Calculated properties

r2SCAN run on SrAu2O4 (I41/a) finished: cell volume per atom = 14.1 Å³/atom; vs expt.: volume 13.88 Å³/atom (diffraction)
rev-vdW-DF2 run on PtReS4 (#10), at 2 GPa finished: cell volume per atom = 17.4 Å³/atom
PBEsol run on HfSi3O8 (#156) finished: cell volume per atom = 20.0 Å³/atom
PET-MAD-S 1.6 (machine-learned potential) run on PbSn (P63/mmc) finished: cell volume per atom = 32.5 Å³/atom